| Compound | Space group | Case | observed | Functional | Remark | Result |
|---|---|---|---|---|---|---|
| monoclinic C14H8N2 | #4 | at 1.5 GPa | C14H8N2 (P21): a = 3.78, b = 11.368, c = 12.089 Å (single crystal, 173 K, single-crystal diffraction, on the paper's own axes) | r2SCAN+D3(BJ) | doubtful: two programs disagree under rVV10 | lattice constant b 11.26 angstrom; volumetric strain -8.562 % |
| K2NiF4-type Ba2O4Zr | - | +3% shear strain between [001] and [100] | - | DFT (PBEsol) | - | ΔE vs. the undeformed cell 2.095 meV/atom; shear stress component 1.341 GPa |
| orthorhombic Al3As3InSb | #25 | - | - | DFT (PBEsol) | doubtful | static dielectric constant ε_0 14.0 |
| tetragonal CdHg2MgS4 | #99 | - | - | PET-MAD-S 1.6 (machine-learned potential) | - | average volume per atom 20.3 Å³ per atom |
| trigonal K2N2Ti | #164 | - | - | rev-vdW-DF2 | - | DOS near E_F (about ±0.2 eV) 0.457 states/eV per atom |
| monoclinic BaMg2O7Si2 | #15 | - | - | rigid-ion Morse (force field) | - | lowest zone-center optical phonon frequency (negative if imaginary) 57.24 1/cm |
| monoclinic CF3GeI3 | #12 | on the lattice of CI3F3Si | - | rVV10 | - | calculated lowest direct bandgap 1.620 eV |
| orthorhombic AgAu3Bi2In2 | #47 | - | - | DFT (r2SCAN) | - | DOS near E_F (about ±0.4 eV) 0.382 states/eV per atom |